Computed values

Compound, Symmetry, System, Theory, Remark, Result, lab value
ZnSnBi2, Pmmn, "+2% uniaxial strain along [001], other dimensions held", GGA-PBEsol, -, "DOS within ~0.2 eV of E_F 0.479 states/eV per atom; strain-induced change in total energy 2.532 meV per atom; σ (uniaxial, tension positive) 1.451 GPa", -
Sn2VS6, R-3, -, rVV10, -, formation energy per atom -0.59 eV atom⁻¹, -
Ge4Sb2Se7, R-3m, -, DFT-LDA, -, computed direct band gap 0.256 eV, -
rock salt CdSe, -, -1.5% axial strain in the [001] direction, OFR2, -, average volume per atom 22.3 Å³ per atom, unstrained CdSe (P63mc): volume = 28.05 Å³/atom (diffraction)
HfTi2C, P63/mmc, -, PET-OMat-S (machine-learned potential), -, G_H 50.09 GPa; E_VRH 132.1 GPa; C11 233.1 GPa; C12 95.80 GPa; C13 69.34 GPa; C33 175.6 GPa, -
Au5Ir3, P4/mmm, in the unit cell of Ir3Rh5, r²SCAN, -, ⟨d_NN⟩ 2.688 Å; mean distance d_avg of the 12 nearest atoms from the Au site 2.709 Å, -
Cd2Cu2Ba2Te5, P1, "ordering with P1 symmetry, 56% of pairs unlike", r²SCAN, -, computed band-gap energy 0.89 eV, -
CuTi3, Pm-3m, -1% (110) biaxial strain, SevenNet-0 (machine-learned potential), -, strain-induced change in total energy 1.194 meV per atom; mean in-plane stress (negative in compression) -1.206 GPa, -
ZrTaBSn, P3m1, -, PET-MAD-S 1.6 (machine-learned potential), -, lowest zone-centre optic mode frequency (negative when imaginary) 34.49 1/cm, -
ZrTaCa2O6, R3, -, r²SCAN, -, unit-cell edge length a 5.636 Å; c lattice constant 14.00 Å; density ρ 5.801 g cm⁻³; ⟨d_NN⟩ 2.091 Å, -
Ni5Nb, F-43m, -, HSE, -, computed band-gap energy 0.00 eV, -
Mg6S5Te, R3, -, GGA-PBEsol, -, average volume per atom 24.0 Å³ per atom, -
Ga2HgS2Se2, P1, -, rSCAN, -, computed direct band gap 1.704 eV, -
Pb5Se6, C2/m, -, OFR2, -, DOS within ~0.4 eV of E_F 0.597 states/eV per atom, -
TiV2TaSi4, Pmm2, -, GGA-PBEsol, -, average volume per atom 14.0 Å³ per atom, -
Au3Pt3Mn2, Pmmm, -, GGA-PBEsol, -, magnetization M 1.15 μ_B/atom, -
La3Zn2N3P2, I4/mmm, -, HSE, -, average volume per atom 17.0 Å³ per atom, -
Cr5V3, Im-3m, -, PET-OMat-S (machine-learned potential), -, polycrystalline P-wave velocity 6.469 km/s; S-wave velocity of the polycrystalline material 2.957 km/s; Debye temperature from elastic constants 431.7 K, -
Sn2Au3Co3, Pm, -, r²SCAN, -, DOS within ~0.4 eV of E_F 0.562 states/eV per atom; highest spin magnetic moment among all atomic sites 1.701 μB, -
BiCr2Te6, P-31m, -, SCAN+rVV10, doubtful: it includes the strain energy of another functional's geometry, formation energy per atom -0.19 eV atom⁻¹, -
Ti2Ca2O5, P4/mmm, in the unit cell of Sr2Ti2O5, r²SCAN, -, bulk modulus B 112 GPa, -
Ga3Ti, Pm-3m, in the unit cell of TiAl3, HSE, -, computed band-gap energy 0.00 eV, "unstrained Ga3Ti (tetragonal, I4/mmm): band gap = 0 eV (a metal, no gap)"
NiV6P, P-3, -, HSE, -, computed band-gap energy 0.00 eV, -
HgNi2Sc3, P4/mmm, -, HSE, -, bulk modulus B 99 GPa, -
TiHfSe4, C2/m, -, DFT-LDA, -, DOS within ~0.2 eV of E_F 0.220 states/eV per atom, -
NbCu3Se3Te, R3m, -, GGA-PBEsol, -, average volume per atom 22.7 Å³ per atom, -
IrCd2O4, P2/m, in the unit cell of Mn2IrO4, optB88-vdW, -, DOS within ~0.2 eV of E_F 0.606 states/eV per atom; spin polarization P close to the Fermi level -32.71 %; highest spin magnetic moment among all atomic sites 0.352 μB, -
ZnCd5Se3Te3, P3m1, -, Stillinger-Weber (force field), -, average volume per atom 29.8 Å³ per atom, -
Tl2S, P-3m1, on the lattice of Tl2Se, GGA-PBEsol, -, bulk modulus B 16 GPa, -
CuC2N3, Cmcm, "+3.6% shear, axes [001] and [100]", r2SCAN+D3(BJ), -, median optical excitation energy 5.550 eV; strain-induced change in total energy -0.009 meV per atom; shear stress 0.022 GPa, -
BiInAgCo, Pmn21, "-2.25% uniaxial deformation along [100], cell otherwise fixed", GGA-PBEsol, -, "DOS within ~0.2 eV of E_F 0.561 states/eV per atom; strain-induced change in total energy 4.036 meV per atom; σ (uniaxial, tension positive) -2.884 GPa", -
Pd2CuGa, P4/mmm, "+1.6% biaxial strain in the (001) plane, other dimensions held", r²SCAN, -, DOS within ~0.2 eV of E_F 0.191 states/eV per atom; mean magnitude of the group velocity on the Fermi surface 6.287 10⁵ m/s; strain-induced change in total energy 7.671 meV per atom; mean in-plane stress (negative in compression) 5.413 GPa, -